First-principles data

Ga3InP2Sb2 (#35), -1.5% uniaxial strain along [100] / DFT-r2SCAN / longest distance from Sb to its first shell of neighbours: 2.730 Å / mean transverse strain: 0.346 %
Ag2SnTe4Ti (#42) / DFT-HSE06 (remark: doubtful: it includes the strain energy of another functional's geometry) / formation energy: -0.32 eV per atom
Al4Co2CuRu (#139) / PET-OMat-S (machine-learned potential) (remark: without LO-TO splitting) / highest zone-center phonon: 374 cm⁻¹
C5FeS5 (#15), at 2 GPa / DFT-HSE06 (remark: doubtful) / electron effective mass: 3.50 electron masses
Fe5Ta4Zr (#123), at 6 GPa / PET-OMat-S (machine-learned potential) / shear modulus (Hill average): 64.89 GPa / Young's modulus (Hill average): 177.0 GPa / elastic constant C11: 310.6 GPa / elastic constant C12: 165.1 GPa / elastic constant C13: 170.7 GPa / elastic constant C33: 311.4 GPa
GeFBr (P21/m), on the lattice of SnFBr / DD-RSH-CAM / theoretical band gap: 5.09 eV
NbSi2Zr2 (#127) / MACE-MPA-0 (machine-learned potential) / volume: 17.7 Å³ per atom
Hf3S4SeTe, nanosheet / DFT-r2SCAN / ionization energy: 6.08 eV
Al2Cr5Ti (#115), on the lattice of TiCr5Ga2 / DFT-HSE06 / theoretical band gap: 0.00 eV
K2TaRuO6 (Fm-3m) / PBEsol+DMFT (remark: not the ground state) / theoretical band gap: 0.76 eV
C40 Si2V (#180) / MS-B86bl / volume: 12.6 Å³ per atom; vs observed: volume 12.82 Å³/atom (diffraction)
CrPdSe4 (#10), spins alternating (010) planes / mBEEF / density of states within about 0.4 eV of the Fermi level: 0.400 states/eV per atom / largest spin moment on one atom: 2.951 μB
As2Cu3La (#164), on the lattice of LaCu3P2 / DFT-r2SCAN / density of states within about 0.2 eV of the Fermi level: 0.076 states/eV per atom
NiRu2Sn3 (#65) / DFT-r2SCAN / density: 9.127 g/cm³ / mean distance to the nearest neighbour: 2.658 Å / lattice constant a: 5.783 Å / lattice constant b: 9.092 Å / lattice constant c: 4.269 Å / mean distance from the Ru site to its 10 nearest neighbours: 2.728 Å
O2V (#60) / DFT-PBEsol / density of states within about 0.4 eV of the Fermi level: 0.490 states/eV per atom / spin polarisation near the Fermi level: 86.52 % / largest spin moment on one atom: 1.065 μB
B2Mn6Si (#71), -2.4% biaxial strain in the (100) plane / DFT-PBEsol / volume: 9.1 Å³ per atom